Computed values

Ta2WMo3 (space group Amm2), (010) surface, 4.6 Å film / r2SCAN (remark: doubtful: it includes the strain energy of another functional's geometry) / surface energy: 2.89 J/m2
ZnInGaTe4 (space group I-4) / HSE06@PBE / calculated band gap: 1.51 eV
Ta2VN3 (space group P3), neutral Ta vacancy (site 4 of 4), 36-atom cell / PBE / density of states within about 0.4 eV of the Fermi level: 0.268 states/eV per atom
CsCl-type CsBr (space group Pm-3m), Te substituting for Br, 1 in 16 / PBEsol / net spin moment of the cell: 1 μB / largest spin moment on one atom: 0.331 μB
Cd₄SSeTe₂ (space group R3m) / PW91 / calculated gap between filled and empty levels: 0.090 eV
CoPd₂Ni (space group Cmmm) / r2SCAN / density of states within about 0.4 eV of the Fermi level: 0.983 states/eV per atom / spin polarisation near the Fermi level: -71.31 % / largest spin moment on one atom: 2.195 μB
Al₆O (space group R3̄m) / r2SCAN / lattice constant a: 7.373 Å / lattice constant c: 19.14 Å
BeTiB (space group P6̄m2), (112̄0) surface, 6.6 Å film / PBEsol / work function: 4.24 eV
Sr₃VMnO₈ (space group R3m), neutral strontium monovacancy (site 1 of 3), 26-atom cell / PBEsol (remark: doubtful: the moment doesn't fit the electron count, so bands are partly filled on this k-mesh) / net spin moment of the cell: 2.124 μB / largest spin moment on one atom: 0.965 μB
MoSeS (space group C2/m) / HSE06@PBE / calculated smallest direct gap: 1.788 eV
orthorhombic GeSe, two-dimensional crystal, 3 layers / PBE / ionization energy: 4.48 eV; vs lab value: GeSe (orthorhombic (GeS-type, Pnma)): ionisation energy 5.47 eV (photoemission)
CoNi₃Si₈ (space group Pmmm), neutral cobalt interstitial, 24-atom cell / LDA / density of states within about 0.4 eV of the Fermi level: 0.201 states/eV per atom
Ga₃AsSb₂ (space group P3m1), (112̄0) surface, 8.6 Å film / revPBE (remark: doubtful: it includes the strain energy of another functional's geometry) / surface energy: 0.37 J/m2
Ta₄Si₃C (space group Pm3̄m) / PBE / transverse speed of sound in a polycrystal: 2.866 km/s / elastic Debye temperature: 380.6 K
BiSbSe₃ (space group R3m) / PBEsol+D3 / volume: 26.8 Å³/atom
wurtzite MgO (space group P6₃mc), (101̄0) surface, 8.6 Å film / PBEsol / mean distance to the nearest neighbour: 1.921 Å / distance between the film's outermost nuclei: 6.531 Å / shortest distance between two atoms: 1.886 Å